{"formula": "MgGa₂Se₄", "sg": "No. 164", "xc": "HSE06", "calculated energy gap [eV]": 1.27, "experiment": "MgGa2Se4 (defect chalcopyrite-like, tetragonal, I-4): band gap 2.96 eV (powder, 300 K, UV-Vis-NIR diffuse reflectance)"}
{"formula": "AlOCl", "sg": "No. 29", "xc": "HSE06", "calculated energy gap [eV]": 5.62}
{"formula": "Cs₂CuMoCl₆", "sg": "No. 225", "xc": "HSE06", "calculated energy gap [eV]": 2.69}
{"formula": "LuNi2In7", "sg": "I4/mmm", "xc": "r²SCAN", "calculated energy gap [eV]": 0.00}
{"formula": "Cd₂SeBr₂", "sg": "No. 166", "xc": "DD-RSH-CAM with spin-orbit coupling", "calculated energy gap [eV]": 2.65}
{"formula": "ZnMoN2", "sg": "P63/mmc", "xc": "HSE06", "calculated energy gap [eV]": 1.19}
{"formula": "anticotunnite Li₂S", "xc": "HSE06", "calculated energy gap [eV]": 4.92}
{"formula": "RbSrBi₂O₆", "sg": "No. 225", "xc": "PBE", "calculated energy gap [eV]": 0.00, "experiment": "Sr0.5Rb0.5BiO3 (alloy): band gap 0 eV (a metal, no gap)"}
{"formula": "Li₃Sc(BO₃)₂", "sg": "No. 147", "xc": "r²SCAN", "calculated energy gap [eV]": 5.50}
{"formula": "NaAuS₂", "sg": "No. 12", "xc": "HSE06", "calculated energy gap [eV]": 1.21}
{"formula": "MgGa₂S₄", "sg": "No. 82", "xc": "HSE06", "calculated energy gap [eV]": 3.97}
{"formula": "K2PdPt", "sg": "Pmma", "xc": "optB86b-vdW", "calculated energy gap [eV]": 0.00}
{"formula": "Cs₂PbF₄", "sg": "No. 139", "xc": "DD-r2SCANH with spin-orbit coupling", "calculated energy gap [eV]": 5.75}
{"formula": "Li₂PtH₄", "sg": "No. 139", "xc": "G0W0 with spin-orbit coupling", "calculated energy gap [eV]": 2.10}
{"formula": "Na₂AgNbSe₄", "sg": "No. 5", "xc": "r2SCAN+rVV10", "calculated energy gap [eV]": 1.17}
{"formula": "cubic K₃Bi", "xc": "HSE06", "calculated energy gap [eV]": 0.78}
{"formula": "Cs2KZnH5", "sg": "I4/mcm", "xc": "HSE06", "calculated energy gap [eV]": 3.40}
{"formula": "VSbO₅", "sg": "No. 63", "xc": "HSE06", "calculated energy gap [eV]": 3.33}
{"formula": "P₂S", "sg": "No. 20", "xc": "r2SCAN+rVV10", "calculated energy gap [eV]": 1.66}
{"formula": "Na₂HfF₆", "sg": "No. 150", "xc": "HSE06", "calculated energy gap [eV]": 9.59}
{"formula": "RuZnSn4", "sg": "I4/mcm", "xc": "r²SCAN", "calculated energy gap [eV]": 0.00}
{"formula": "PbGa₂SiS₆", "sg": "No. 1", "xc": "HSE06", "calculated energy gap [eV]": 3.50}
{"formula": "ordered Ge₀.₅Si₀.₅O₂", "sg": "No. 82", "xc": "HSE06", "calculated energy gap [eV]": 6.78}
{"formula": "AgReO4", "sg": "I41/a", "xc": "DD-r2SCANH with spin-orbit coupling", "calculated energy gap [eV]": 4.04}
{"formula": "MgAl₂SnAs₄", "sg": "No. 82", "xc": "r²SCAN", "calculated energy gap [eV]": 1.14}
{"formula": "yavapaiite-type BaZr(PO₄)₂", "xc": "r²SCAN", "calculated energy gap [eV]": 4.97}
{"formula": "K2BaMgAs2", "sg": "Pmc21", "xc": "HSE06", "calculated energy gap [eV]": 1.12}
{"formula": "SrAl2Si2", "sg": "P-3m1", "xc": "HSE06", "calculated energy gap [eV]": 0.00}
{"formula": "Ba2PbCeO6", "sg": "R-3", "xc": "HSE06", "calculated energy gap [eV]": 3.73}
{"formula": "KCuTiS₃", "sg": "No. 62", "xc": "HSE06", "calculated energy gap [eV]": 0.98}
{"formula": "Li₂ZnGeTe₄", "sg": "No. 82", "xc": "evGW0", "calculated energy gap [eV]": 2.13}
{"formula": "BaTeO3", "sg": "R3m", "xc": "G0W0 with spin-orbit coupling", "calculated energy gap [eV]": 2.72, "experiment": "BaTeO3 (P21/m): band gap 3.7 eV (powder, diffuse reflectance)"}